{"formula": "La4Ni5PtMn2Si8", "sg": "I-42m", "xc": "GGA-PBEsol", "volume [A^3/atom]": 16.1}
{"formula": "Mn9SiGe2", "sg": "P-3m1", "xc": "HSE", "remark": "doubtful: the cell isn't fully relaxed", "volume [A^3/atom]": 16.4}
{"formula": "Pt2Hf3Se10", "sg": "No. 12", "xc": "r2SCAN+D3(BJ)", "volume [A^3/atom]": 24.2}
{"formula": "ordered Hf1.5Zr0.5V2C3N", "sg": "No. 6", "xc": "r²SCAN", "volume [A^3/atom]": 10.6}
{"formula": "Ti2NbTe5Se", "sg": "No. 8", "xc": "r2SCAN+rVV10", "volume [A^3/atom]": 27.2}
{"formula": "Bi2In3Au9Sb", "sg": "No. 146", "xc": "SevenNet-l3i5 (machine-learned potential)", "volume [A^3/atom]": 23.4}
{"formula": "Pd4Pt5", "sg": "No. 71", "xc": "r²SCAN", "volume [A^3/atom]": 15.1}
{"formula": "In3AlScYTe6", "sg": "No. 5", "xc": "LDA", "volume [A^3/atom]": 29.1}
{"formula": "NiPd2Te6", "sg": "No. 162", "xc": "AM05", "volume [A^3/atom]": 23.7}
{"formula": "ZrAg4", "sg": "C2/m", "xc": "r²SCAN", "volume [A^3/atom]": 18.1}
{"formula": "RbAlSe2", "sg": "C2/c", "xc": "GGA-PBEsol", "volume [A^3/atom]": 30.9}
{"formula": "ordered Sb2S0.5Se0.5Te2", "sg": "No. 8", "xc": "rev-vdW-DF2", "volume [A^3/atom]": 30.1}
{"formula": "TaCaSr2O6", "sg": "No. 12", "xc": "SevenNet-0 (machine-learned potential)", "volume [A^3/atom]": 14.8}
{"formula": "ordered Ta2.5Nb0.5S4", "sg": "No. 6", "xc": "PET-MAD-S 1.6 (machine-learned potential)", "volume [A^3/atom]": 19.2}
{"formula": "Co6PdFe2", "sg": "No. 12", "xc": "r²SCAN", "volume [A^3/atom]": 11.6}
{"formula": "Ga8NAs7", "sg": "No. 146", "xc": "GGA-PBEsol", "volume [A^3/atom]": 19.3}
{"formula": "ordered AgTe0.25Se0.25S1.5", "sg": "No. 1", "xc": "HSE", "volume [A^3/atom]": 23.8}
{"formula": "AgLi2NaI4", "sg": "No. 121", "xc": "GGA-PBEsol", "volume [A^3/atom]": 35.2}
{"formula": "BaRh2In", "sg": "R-3m", "xc": "SevenNet-l3i5 (machine-learned potential)", "volume [A^3/atom]": 26.2}
{"formula": "WNb2B6", "sg": "No. 166", "xc": "PET-OMAD-S (machine-learned potential)", "volume [A^3/atom]": 8.9}
{"formula": "ordered Hf0.75Ti0.25S0.75Se1.25", "sg": "No. 6", "xc": "PET-MAD-S 1.6+D3(BJ) (machine-learned potential)", "volume [A^3/atom]": 23.3}
{"formula": "GaBaGe", "sg": "No. 187", "xc": "WC", "volume [A^3/atom]": 27.2}
{"formula": "TaCo2Al", "sg": "Fm-3m", "xc": "GGA-PBEsol", "volume [A^3/atom]": 12.8}
{"formula": "InCu3", "sg": "No. 194", "xc": "GGA-PBEsol", "volume [A^3/atom]": 13.7}
{"formula": "GaSb", "sg": "No. 136", "xc": "GGA-PBEsol", "volume [A^3/atom]": 30.2}
{"formula": "TiZrB", "sg": "No. 8", "xc": "HISS", "volume [A^3/atom]": 14.9}
{"formula": "Na2NiO3", "sg": "C2/m", "xc": "MS-PBEl", "volume [A^3/atom]": 10.4}
{"formula": "AlAgO2", "sg": "No. 122", "xc": "LDA", "volume [A^3/atom]": 12.1, "experiment": "AlAgO2 (P63/mmc): volume = 11.09 Å³/atom (diffraction)"}
{"formula": "V6PdPtSi4", "sg": "No. 6", "xc": "PET-OMat-S (machine-learned potential)", "volume [A^3/atom]": 13.6}
{"formula": "ordered Sn0.25Ge0.75", "sg": "No. 160", "xc": "GGA-PBEsol", "volume [A^3/atom]": 25.8}
{"formula": "CuBSTe", "sg": "No. 24", "xc": "HSE", "volume [A^3/atom]": 17.7}
{"formula": "Co3SiGe3", "sg": "No. 8", "xc": "SevenNet-0 (machine-learned potential)", "volume [A^3/atom]": 13.8}